Computed values

rhombohedral ordered PbS0.6Se0.4 (R-3m) by GGA-PBEsol => V/N 27 A^3/atom
spinel ZnNi2O4 by LDA+U => mean density of states in a window of roughly ±0.4 eV centred on EF 0.404 states/eV per atom, degree of spin polarisation around EF 99.98 %, largest atomic spin magnetic moment 1.311 μ_B
orthorhombic ordered Ba0.5Ca0.5TiO3 (Amm2) by GGA-PBEsol => lowest Γ-point phonon frequency excluding acoustic modes (imaginary reported as negative) -36.79 cm⁻¹, direction-averaged optical dielectric constant 5.949, isotropically averaged refractive index n(λ → ∞) 2.439
rhombohedral SiC (R3m) by r²SCAN (remark: doubtful: it includes the strain energy of another functional's geometry) => enthalpy of formation 0.2 eV atom⁻¹ [experiment: SiC (F-43m): formation enthalpy -73.1 kJ/mol (give or take 0.033, at 298 K)]
trigonal MgZn2O3 (P3m1) by GGA-PBEsol => direction-averaged hole mass mh (harmonic mean) 0.704 m₀
LuScTa2O8 (P2) by SevenNet-l3i5 (machine-learned potential) => enthalpy of formation -3.2 eV atom⁻¹
trigonal ZrMoCN (P3m1) by GGA-PBEsol => lowest Γ-point phonon frequency excluding acoustic modes (imaginary reported as negative) 145.7 cm⁻¹
rhombohedral CoNi4Si10 (R-3m) by SevenNet-0 (machine-learned potential) (remark: without LO-TO splitting) => highest optical phonon frequency at Γ 353 cm⁻¹
tetragonal ordered Sn0.125Ge0.125Si0.75 (P-42m), pressurized to 1 GPa by SevenNet-0 (machine-learned potential) => V/N 22 A^3/atom
hexagonal SiO2 (P6_222) by GGA-PBEsol (remark: doubtful: it includes the strain energy of another functional's geometry) => enthalpy of formation -2.9 eV atom⁻¹ [experiment: SiO2 (α-quartz): formation enthalpy -910.7 kJ/mol (298 K, assessed for consistency with phase equilibria)]
delafossite PdCoO2 by LAK (remark: doubtful) => mean density of states in a window of roughly ±0.2 eV centred on EF 0.117 states/eV per atom
C15 TaV2 (Fd-3m) by GGA-PBEsol => a 7.047 Å, mass per unit volume 10.74 g/cm^3, mean distance to the closest neighbouring atom 2.635 Å, shortest Ta–neighbor distance in the first coordination shell 2.922 Å, maximum first-shell Ta–neighbour separation r_max 3.051 Å [experiment: a = 7.16 Å (diffraction)]
Ba2TiSnO6 (P4/mmm) by GGA-PBEsol => computed band gap 1.8 eV
trigonal ordered Sn0.25Si0.25Ge0.5 (P3m1) by GFN1-xTB (tight binding) => V/N 26 A^3/atom
hexagonal NdIrAuSi3 (P-6m2) by GGA-PBE => enthalpy of formation -0.4 eV atom⁻¹
orthorhombic BaSiN2 (Cmce), uniaxial strain ∥ [010]: -1% by GGA-PBE => energy difference ΔE with respect to the unstrained lattice 0.517 meV per atom, uniaxial normal stress (compression negative) -0.981 GPa
orthorhombic ordered Ca0.5Sr0.5SnO3 (Amm2) by rigid-ion Morse (force field) (remark: without LO-TO splitting) => highest optical phonon frequency at Γ 781 cm⁻¹
hexagonal ordered YGa0.5Al0.5O3 (P-6m2), cell parameters taken from Sc2GaAlO6 by HSEsol => computed band gap 5.3 eV
TiSSe, freestanding sheet, -1.2% in-plane uniaxial strain perpendicular to the shortest lattice vector by GGA-PBEsol => mean density of states in a window of roughly ±0.2 eV centred on EF 0.252 states/eV per atom, energy difference ΔE with respect to the unstrained lattice 1.247 meV per atom, σ2D (uniaxial, tensile positive) -0.871 N/m
orthorhombic TiCu3Al8 (C222) by PET-OMat-S (machine-learned potential) => V/N 16 A^3/atom
orthorhombic Ta2VW3 (Cmmm) by GGA-PBEsol => enthalpy of formation -0.1 eV atom⁻¹
Nb2CAs MAX phase (P63/mmc) by GGA-PBEsol => lowest Γ-point phonon frequency excluding acoustic modes (imaginary reported as negative) 114.9 cm⁻¹
rutile-type ZrO2 (P42/mnm) by GW (G0W0@PBE) => computed lowest direct bandgap 5.082 eV [experiment: ZrO2 (monoclinic, P21/c): smallest direct gap 5.3 eV (electron energy loss spectroscopy)]
tetragonal GeF4 (I4/mmm) by PBE+D3(BJ) => mass per unit volume 3.891 g/cm^3, mean distance to the closest neighbouring atom 1.797 Å, a 3.837 Å, c lattice constant 8.617 Å, mean Ge-site bond distance (CN = 6) 1.851 Å [experiment: GeF4 (phase not stated): density 3.148 g/cm³ (78 K)]